{"formula": "(100)-oriented KLaO6Ti2 surface", "sg": "I-42m", "case": "slab thickness = 8.2 Å", "xc": "HSE03", "calculated band-gap energy [eV]": 3.62}
{"formula": "AgInS2 (silver indium sulfide)", "sg": "R-3m", "case": "(11-20) surface plane, slab thickness = 7.6 Å", "xc": "HSE06@PBE", "EA [eV]": 3.62}
{"formula": "Ge (germanium)", "case": "(001) surface plane, H-terminated 17.3 Å slab", "xc": "GGA-PBE", "calculated Eg (direct) [eV]": 0.402}
{"formula": "delafossite CuInO2", "sg": "R-3m", "expt.": "a = 3.29, c = 17.39 Å (3-layer polytype, powder)", "xc": "GGA-PBEsol", "lattice parameter a [angstrom]": 3.309, "unit-cell parameter c [angstrom]": 17.26}
{"formula": "Hf2SSe3", "sg": "Pm", "case": "sheet, 1 layer", "expt.": "bulk Hf2SSe3 (alloy, P-3m1): band gap = 1.35 eV (300 K, optical absorption edge)", "xc": "PBE0@PBE", "calculated Eg (direct) [eV]": 2.241}
{"formula": "TaW", "case": "(100) film, about 8 Å thick, with Mo for the outermost Ta", "xc": "DFT-LDA", "WF [eV]": 3.69}
{"formula": "SnSi7", "sg": "Cmm2", "case": "neutral Si vacancy (site 2 of 5), 24-atom cell", "xc": "GGA-PBEsol", "average displacement of first-nearest-neighbor atoms away from the defect site [angstrom]": -0.422, "largest displacement of a host atom [angstrom]": 1.975}
{"formula": "Zn2CdS3", "sg": "Cmc21", "xc": "PET-OMat-S+D3(BJ) (machine-learned potential)", "mixing energy relative to ZnS and CdS in the P63mc structure [meV/atom]": 2.789}